| Compound | Space group | System | expt. | Theory | Result |
|---|---|---|---|---|---|
| CaZnAsCl | - | freestanding sheet | - | LDA | valence band maximum below the vacuum level 5.09 eV |
| SnGeS2Se2 | P21/m | - | - | r²SCAN+rVV10 | E$_{f}$ -0.35 eV per atom |
| Co2Sb3 | R-3c | (11-20) surface, 9.6 Å film | - | HSE06 | calculated bandgap energy 0.00 eV |
| SrVAlS$_{4}$ | No. 125 | - | - | r2SCAN | Voigt–Reuss–Hill shear modulus 19.12 GPa; Young's modulus (Voigt–Reuss–Hill average) 49.05 GPa; C$_{11}$ 59.93 GPa; C$_{12}$ 20.86 GPa; C$_{13}$ 18.97 GPa; C$_{33}$ 111.8 GPa |
| NiAs-type PdTe | - | - | - | optB88-vdW | DOS within ~0.4 eV of E$_{F}$ 0.539 states/eV per atom |
| K$_{5}$AgO$_{2}$Cl$_{2}$ | No. 65 | - | - | r2SCAN | lattice parameter a 9.062 Å; b-axis length 10.62 Å; unit-cell edge length c 5.254 Å |
| InSn3Se4 | P4/mmm | (110) surface, 11.8 Å film | - | r2SCAN | workfunction 4.08 eV |
| RhCo$_{4}$ | No. 139 | - | - | r2SCAN | DOS within ~0.2 eV of E$_{F}$ 0.788 states/eV per atom; spin polarization near the Fermi level -62.84 %; Voigt–Reuss–Hill shear modulus 100.3 GPa; Young's modulus (Voigt–Reuss–Hill average) 259.2 GPa; C$_{11}$ 364.6 GPa; C$_{12}$ 97.18 GPa |
| L12 Ni$_{3}$Ge | - | (111) slab, slab thickness = 8.1 Å | - | r2SCAN | surface formation energy 1.83 J/m^2 |
| Hf$_{2}$Ti$_{2}$Al$_{3}$ | No. 65 | - | - | mBEEF | DOS within ~0.4 eV of E$_{F}$ 0.576 states/eV per atom |
| chalcopyrite CuInSe2 | I-42d | - | Poisson's ratio = 0.35 (polycrystal, 295 K, from pulse-echo speeds of sound), longitudinal speed of sound = 3.77 km/s (diamond-like, literature experiment), transverse speed of sound = 2.1 km/s (diamond-like, literature experiment), Debye temperature = 222 K (chalcopyrite, calorimetric, 0 K value, low-temperature specific heat) | LDA | C$_{44}$ 34.57 GPa; VRH Poisson's ratio 0.341; speed of sound (longitudinal, polycrystalline) 4.132 km s⁻¹; aggregate shear-wave velocity V$_{S}$ 2.031 km s⁻¹; Debye temperature (elastic) 236.6 K |
| Ti$_{2}$MoP$_{2}$ | No. 127 | - | - | HSE06 | DOS within ~0.4 eV of E$_{F}$ 0.421 states/eV per atom; Voigt–Reuss–Hill shear modulus 117.7 GPa; Young's modulus (Voigt–Reuss–Hill average) 294.0 GPa; C$_{11}$ 352.2 GPa; C$_{12}$ 102.6 GPa; C$_{13}$ 135.4 GPa |
| Pt$_{2}$CuZn | No. 166 | neutral vacant Pt site, supercell of 36 atoms | - | HSE06 | DOS within ~0.4 eV of E$_{F}$ 0.356 states/eV per atom |
| Ir$_{3}$Rh$_{3}$Pt | No. 148 | (10$\bar{1}$1) slab, slab thickness = 11.2 Å | - | r²SCAN+SOC | workfunction 4.84 eV |
| PdPtNi2Ge2 | P21/m | - | - | MACE-MPA-0 (machine-learned potential) | E$_{f}$ -0.42 eV per atom |
| In4Ga | P-1 | - | - | OFR2 | DOS within ~0.4 eV of E$_{F}$ 0.422 states/eV per atom |